Simulation summary

Crystal, Symmetry, System, Theory, Remark, Result, lab value
BaTeO₃, "P2₁/m, no. 11", -, SevenNet-l3i5 (machine-learned potential), -, V/N 19.6 Å³ per atom, volume = 18.76 Å³/atom (diffraction)
Ge5Si3, Cm, "-4.5% biaxial strain in the (001) plane, other dimensions held", DFT (PBE), -, strain energy per atom 56.77 meV atom⁻¹; avg. in-plane stress (+ = tension) -9.822 GPa, -
NbHf₂N₂, "R3m, no. 160", -, DFT (PBE), -, V/N 13.4 Å³ per atom, -
InTaMgC, "P6̄m2, no. 187", -, SevenNet-l3i5 (machine-learned potential), -, V/N 16.8 Å³ per atom, -
Ba2SrPbHf4O12, I4/mmm, -1.6% uniaxial strain along [100], HSE06@PBE, -, calculated electronic band gap 5.34 eV, -
AgIn₂F₃, "P3̄m1, no. 164", -, DFT (PBEsol), -, hole effective mass m_h* harmonically averaged over directions 0.446 m_e, -
Nb2SSe3, P3m1, -, GFN1-xTB (tight binding), without LO-TO splitting, highest phonon wavenumber at q = 0 (without LO–TO splitting) 318 cm^-1, -
TiSiO₄, "Cmmm, no. 65", -, hybrid DFT (HSE06), -, calculated E_g^dir 2.695 eV, -